Formula  Space group  Method  Remark  Calculated band gap [eV]  lab value
Np₃MgK₄O₁₂  Im3̄m, #229  r2SCAN meta-GGA  -  1.72  -
Sr₄SbAsN  Cmcm, #63  HSE06 hybrid DFT  -  0.00  -
HgTeI  C2/m, #12  HSE06 hybrid DFT  -  1.31  -
Y₆As₂Te₃Se  C2/m, #12  HSE06 hybrid DFT  -  0.00  -
Ti₂Sr₂O₅  C2/m, #12  HSE06 hybrid DFT  -  0.17  -
AcTl₂CsCl₆  R3, #146  HSE06 hybrid DFT  -  5.10  -
YCl₃·6H₂O  P2/c, #13  HSE06 hybrid DFT  -  7.05  -
KCoO2  I-42d  HSE06 hybrid DFT  -  2.78  -
Tl₆I₅Br  C2/m, #12  HSE06 hybrid DFT  -  2.59  -
Yb₂ZnS₂O₁₄Te₂  P1̄, #2  HSE06 hybrid DFT  -  4.47  -
Rb2BaHgCl6  P21/c  r2SCAN+rVV10  -  3.47  -
Ca2SnO2Se2  C2/m  HSE06 hybrid DFT  -  2.39  -
ZnTl₂RbBr₅  I4/mcm, #140  r2SCAN+rVV10  -  3.35  -
MoBa₃N₄  Pbca, #61  HSE06 hybrid DFT  -  2.80  -
ZrAgLiSe₃  P2₁/m, #11  HSE06 hybrid DFT  -  1.55  -
DyPdSb  P63mc  HSE06 hybrid DFT  4f levels left out  0.00  -
Tl₃P₁₁  Cm, #8  r2SCAN+rVV10  -  0.58  -
LaN₂  C2/c, #15  r2SCAN meta-GGA  -  0.00  -
CrEu₂H₆  Fm3̄m, #225  HSE06 hybrid DFT  -  0.00  -
ZnCd₄O₅  I4, #79  HSE06 hybrid DFT  -  1.05  Cd0.8Zn0.2O (alloy, Fm-3m): optical gap 2.52 eV (film, Optical gap)
Os₃Ru₃W₂  Pm, #6  r2SCAN meta-GGA  -  0.00  -
scacchite (MnCl2)  R-3m  HSE06 hybrid DFT  -  4.67  -
NpBPO  Pmc21  HSE06 hybrid DFT  -  0.00  -
Rh₄Sc₃Ca  R3̄m, #166  r2SCAN meta-GGA  -  0.00  -